First-principles data

RbScTe2 in P63/mmc / HSE06 / energy of formation -1.44 eV/atom
trigonal Mo3S7SnTe in P3m1, uniaxially strained by +0.5% along [1-100] / rVV10 / density of states within about 0.4 eV of the Fermi level 0.117 states/eV per atom / energy relative to the unstrained cell 0.241 meV/atom / uniaxial stress, positive in tension 0.747 GPa
cubic Ba2NbO6Sn in Fm-3m / MACE-MPA-0 (machine-learned potential) / lowest optical phonon at the zone centre (negative if imaginary) 46.83 cm⁻¹
monoclinic Mo5Sc in C2/m, P = 3 GPa / r2SCAN / lowest optical phonon at the zone centre (negative if imaginary) 148.0 cm⁻¹
tetragonal B2GaN2P in I-4m2 / r2SCAN / density 4.315 g/cm³ / mean distance to the nearest neighbour 1.782 Å / lattice constant a 2.990 Å / lattice constant c 12.94 Å / mean distance from the Ga site to its 4 nearest neighbours 1.923 Å
orthorhombic O5RbSr2Ta in Immm / r2SCAN / energy of formation -2.99 eV/atom
ScAlO3 in R3c / MACE-MPA-0 (machine-learned potential) / shear modulus (Hill average) 102.8 GPa / Young's modulus (Hill average) 259.0 GPa / elastic constant C11 367.7 GPa / elastic constant C12 159.9 GPa / elastic constant C13 91.53 GPa / elastic constant C33 249.0 GPa; vs measured: ScAlO3 (perovskite, Pnma): shear modulus = 140 GPa (isotropic aggregate value)
Ti3Zn2Ga in P4/mmm / WC+SOC / density of states within about 0.2 eV of the Fermi level 0.968 states/eV per atom
tetragonal Al4AsP3 in I-42m / r2SCAN / hole mass (harmonic mean over directions) 0.341 m_e
AuIrS2 in R-3m / PBEsol / calculated band gap 0.95 eV
hexagonal N5TiW4 in P-6m2 / HSE06 / volume 9.9 Å³/atom
Hf2ZrS3Te3 in P3m1 / HSE06 / density of states within about 0.2 eV of the Fermi level 0.169 states/eV per atom
rhombohedral bismuth scandate in R-3 / r2SCAN+D3(BJ) / density 7.388 g/cm³ / mean distance to the nearest neighbour 2.127 Å / lattice constant a 5.700 Å / lattice constant c 14.47 Å / mean distance from the Sc site to its 6 nearest neighbours 2.137 Å
orthorhombic GeSi2Sn3 in Imm2 / PBE0-1/3 / calculated smallest direct gap 2.119 eV / shear modulus (Hill average) 44.48 GPa / Young's modulus (Hill average) 109.2 GPa / Poisson's ratio (Hill average) 0.228 / Vickers hardness (empirical estimate) 6.716 GPa / longitudinal speed of sound in a polycrystal 5.046 km/s
MoAgPt in I4mm / r2SCAN / phonon-limited resistivity at 300 K 22.6 μΩ cm
monoclinic magnesium antimonate in C2/m / optB88-vdW / volume 12.6 Å³/atom; vs measured: MgSb2O6 (P42/mnm): volume = 10.97 Å³/atom (diffraction)